DFT results

Task: estimate the r2SCAN+D3(BJ) result for InAl₂BN₄ (Amm2).
Answer: V/N 14.4 A^3/atom

Q: What does r2SCAN give for HfSnS4 (Cm)?
A: The V/N is 25.8 A^3/atom.

Q: What does r2SCAN give for antifluorite Mg₂Ge?
A: The V/N is 21.5 A^3/atom.

In experiments on KI (Fm-3m), the volume is 44.09 Å³/atom (diffraction).
Task: estimate the PET-OMat-S (machine-learned potential) result for B2 KI.
Answer: V/N 41.1 A^3/atom

Task: estimate the LDA result for TiMoAl₆ (P4/mmm) ((001) in-plane biaxial strain of -1.2%).
Answer: V/N 14.5 A^3/atom

Task: estimate the PET-OMAD-S (machine-learned potential) result for ScTaC2 (R-3m).
Answer: V/N 11.4 A^3/atom

Task: estimate the PBE result for Ni4GeSi3 (R3) (-2.25% biaxial strain in the (10-10) plane).
Answer: V/N 11.8 A^3/atom

Task: estimate the PBEsol result for ZrTiCo₂Si₄ (Pm) ((100) in-plane biaxial strain of +2%).
Answer: V/N 13.6 A^3/atom

Q: What does GFN1-xTB (tight binding) give for IrNi₃Si₄ (Pm) (remark: doubtful: it relaxed to a cell whose proportions differ from the given one's by over 8%)?
A: The V/N is 14.2 A^3/atom.

Task: estimate the PBE result for BaSrTi₂O₆ (Amm2) ((001) in-plane biaxial strain of -3%).
Answer: V/N 13.5 A^3/atom

Task: estimate the MACE-MPA-0 (machine-learned potential) result for BeZnSeTe (P3m1) ((0001) in-plane biaxial strain of -3%).
Answer: V/N 22.3 A^3/atom

Q: What does PBE give for Tm₃Mn₂C₆ (P6₃/m)?
A: The V/N is 12.4 A^3/atom.

Task: estimate the r2SCAN result for In₅GaAs₆ (Cm).
Answer: V/N 27.5 A^3/atom

Q: What does PET-MAD-S 1.6+D3(BJ) (machine-learned potential) give for SnGeSSe₃ (P3m1) (+2% [1-100] uniaxial strain)?
A: The V/N is 23.9 A^3/atom.

Q: What does SevenNet-0 (machine-learned potential) give for ordered BeSe₀.₅S₀.₅ (P-4m2)?
A: The V/N is 15.8 A^3/atom.

Task: estimate the PET-MAD-S 1.6 (machine-learned potential) result for TaW₂Mo₃C₆ (P3m1) ((0001) in-plane biaxial strain of +1.5%).
Answer: V/N 10.9 A^3/atom

Task: estimate the LDA result for Mg₂CdZnO₄ (P3m1).
Answer: V/N 12.5 A^3/atom

Measurements on unstrained ZnS (8-layer polytype, P63mc) find a volume of 19.71 Å³/atom (diffraction).
Q: What does SevenNet-l3i5 (machine-learned potential) give for 8H-ZnS (P63mc) (-1% uniaxial strain along [0001])?
A: The V/N is 20.1 A^3/atom.

Q: What does PBE give for Na2AuClBr2 (P3m1)?
A: The V/N is 25.6 A^3/atom.

Q: What does SevenNet-l3i5 (machine-learned potential) give for Li₃Al₂Bi₂ (C2/m) ((010) in-plane biaxial strain of -1%)?
A: The V/N is 24.6 A^3/atom.

Q: What does GFN1-xTB (tight binding) give for NbMo2TaS8 (P-6m2) (remark: doubtful: it relaxed to a cell whose proportions differ from the given one's by over 8%)?
A: The V/N is 17.2 A^3/atom.

Q: What does PBE+D3(BJ) give for MoReS₂Se₂ (P-6m2)?
A: The V/N is 18.6 A^3/atom.

Task: estimate the PBE result for Cs₂Zn₃N₂S (P6/mmm).
Answer: V/N 30.7 A^3/atom

Q: What does r2SCAN+D3(BJ) give for zinc-blende AlP (F-43m) (at 3 GPa)?
A: The V/N is 19.7 A^3/atom.

Q: What does PBE give for TiCo₂Be (Fm-3m)?
A: The V/N is 10.9 A^3/atom.

Task: estimate the LDA result for ordered Nb₀.₂₅Ta₀.₇₅Si (Pmm2).
Answer: V/N 15.4 A^3/atom

Task: estimate the PET-OMAD-S (machine-learned potential) result for TiVGa₅ (Pmc2₁).
Answer: V/N 15.4 A^3/atom

Task: estimate the PBE result for ZrPbS (P4/nmm) (at a pressure of 0.5 GPa).
Answer: V/N 22.5 A^3/atom

Q: What does PET-OMAD-S (machine-learned potential) give for Na₆PBi (P-6m2) ((0001) in-plane biaxial strain of +1.5%)?
A: The V/N is 27.7 A^3/atom.

Experimentally, Ba3Al2Si2 (Immm) has a volume of 29.86 Å³/atom (diffraction).
Task: estimate the r2SCAN result for Ba₃Al₂Si₂ (Immm).
Answer: V/N 31.6 A^3/atom

Task: estimate the LDA result for SbTaS₄ (P-6m2).
Answer: V/N 19.5 A^3/atom

Task: estimate the PBEsol result for ordered In₀.₅Al₀.₅N (P3m1) (+3% [0001] uniaxial strain).
Answer: V/N 13.1 A^3/atom